Formula & Symmetry & System & Theory & Remark & Result & expt. \\
\hline
Y2Tl2C & P-3m1 & wavelength: 633, thickness: 10 & r2SCAN+rVV10, for the best-conducting or the mean polarisation & - & lowest plasmon energy (best-conducting or mean polarization) 11.48 eV & - \\
KF5 & I4/mmm & - & vdW-DF3-opt2 & - & mean atomic volume 15 Å³/atom & - \\
AcAgTe2 & P-421m & - & r2SCAN+rVV10 & without LO-TO splitting & highest optical phonon frequency at Γ 146 cm-1 & - \\
BaSi2B2O8 & P321 & - & HSE06 & - & calculated minimum vertical gap between the valence and conduction bands 7.24 eV & - \\
Cs2BaHg2F4 & C2/m & - & HSE06 & - & calculated minimum vertical gap between the valence and conduction bands 1.70 eV & - \\
HfSbTe & Immm & wavelength: 633, thickness: 10 & r2SCAN+D4, from the optical spectrum & - & Drude plasma frequency 1.58 eV & - \\
wurtzite CdTe & P63mc & - & r2SCAN & - & mean atomic volume 35 Å³/atom & CdTe (F-43m): volume = 34.01 Å³/atom (diffraction) \\
CsAgO & Cmcm & - & r2SCAN+rVV10 & - & crystal density 4.91 g/cm3; formation energy ΔEcp relative to the most competing phases 49 meV per atom; cohesive energy Ec 3.10 eV per atom & CsAgO (KAgO type, I-4): density = 5.26 g/cm³ (X-ray density) \\
Fe2CuGe & F-43m & - & r2SCAN & - & mean atomic volume 12 Å³/atom & - \\
ZrWRe & Imma & - & r2SCAN & - & E_f -0.3 eV per atom & - \\
CoBeSi & P4/nmm & - & r2SCAN & - & E_f -0.2 eV per atom & - \\
Sm3(BO3)S3 & P-1 & - & r2SCAN & - & mean atomic volume 17 Å³/atom & - \\
MgAs2P2 & P21/c & - & r2SCAN & without LO-TO splitting & highest optical phonon frequency at Γ 378 cm-1 & - \\
TcIr & Pmma & - & r2SCAN & - & E_f -0.3 eV per atom & - \\
Mg2Zn2Ta2O9 & P-3c1 & gap: G0W0 & the Bethe-Salpeter equation (on r2SCAN's bands) & - & Eb^BSE (lowest singlet exciton) 0.443 eV; E(first bright exciton) − E(S1) 0.000 meV; energy difference ΔE between the first non-dark singlet state and the lowest singlet state 0.000 meV; total oscillator strength of the first bright excitonic transition 0.66 per nm³; polarization-maximized oscillator strength of the lowest bright excitonic transition 1.0 per nm³; exciton singlet–triplet splitting 61.5 meV & - \\
CeNiBN & P4/nmm & - & r2SCAN & the magnetic order is undecided & maximum on-site magnetic moment 0.43 μ_B; μ0M 0.00 T; absolute DOS spin polarization at EF 0.0 %; ferromagnetic stabilization energy relative to the lowest competing magnetic order -1 meV per magnetic atom & - \\
SrCd6Bi & P4/mmm & wavelength: 633, thickness: 10 & PBE & - & C* value in CIELAB colour space 2; solar absorption efficiency of a flat surface 18 %; daylight transmission through a film of thickness 10 nm 25 %; width of the hyperbolic energy window 0.00 eV & - \\
VO(AsO4) & Pnma & - & r2SCAN & - & calculated band-gap energy 2.3 eV & - \\
MgGeN2 & I-42d & temperature: 300 & Boltzmann equation in PET-OMAD (on a structure that the potential relaxed and DFT didn't) & - & MLIP-BTE mean free path Λ50 at 50% thermal conductivity accumulation at 300 K 179.0 nm & - \\
MgGa2SiN4 & I-42m & - & r2SCAN & - & DOS effective mass of electrons mde 0.28 mₑ; electron effective mass in the lightest direction 0.27 mₑ; electron effective mass in the heaviest direction 0.31 mₑ; CB to CB+1 separation ΔE at the CBM k-point 0.59 eV; valence-band DOS effective mass 1.90 mₑ; mh* along the lightest direction 0.84 mₑ & - \\
In3NbMo2S6 & P-62m & - & vdW-DF3-opt2 & - & mean atomic volume 21 Å³/atom & - \\
NaMg2Pd2Pt & P4/mmm & - & r2SCAN & - & mean atomic volume 16 Å³/atom & - \\
Rb3Al4SbBr12 & I23 & - & r2SCAN+rVV10 & - & mean atomic volume 33 Å³/atom & - \\
LiCo2P2 & I4/mmm & - & r2SCAN & - & crystal density 5.06 g/cm3; formation energy ΔEcp relative to the most competing phases -21 meV per atom; cohesive energy Ec 4.18 eV per atom; density of states at the Fermi energy 0.43 per eV per atom & - \\